First-principles data

We ran HSE on Ga2Be4MgSi2N8 (P2/c) and found that its computed band-gap energy is 4.07 eV.
We ran HSE on ZnBeSi2As4 (P-42c) and found that its computed band-gap energy is 1.28 eV.
We ran r²SCAN on CdLi2SiSe4 (I-42m) and found that its computed band-gap energy is 2.28 eV.
When Ga2SiS2 (P-3m1) is calculated with HSE, the computed band-gap energy is 1.42 eV.
When CaCu2HfO4 (Pnnm) is calculated with HSE, the computed band-gap energy is 3.80 eV.
When Sn3Be2Se3S3Cl4 (P2/m) is calculated with DD-r²SCANH with spin-orbit coupling, the computed band-gap energy is 2.16 eV.
When ordered Sn0.2Ge0.4Si0.4 (I-4) is calculated with HSE, the computed band-gap energy is 1.05 eV.
Experimentally, WO3 (P21/c) has a band gap of 2.8 eV (approximate). When WO3 (P-42_1m) is calculated with HSE, the computed band-gap energy is 3.35 eV.
When ThHfSi2O8 (C2/c) is calculated with r²SCAN, the computed band-gap energy is 5.87 eV.
Experiment gives ThCu2Ba2S5 (C2/m) a band gap of 1.86 eV (single crystal, single-crystal optical measurement). When ThCu2Ba2S5 (C2/m) is calculated with DD-r²SCANH with spin-orbit coupling, the computed band-gap energy is 2.03 eV.
We ran HSE on V3CrFeNa3O12 (Ia-3) and found that its computed band-gap energy is 3.11 eV.
When LaV3O9 (P63/m) is calculated with HSE, the computed band-gap energy is 4.50 eV.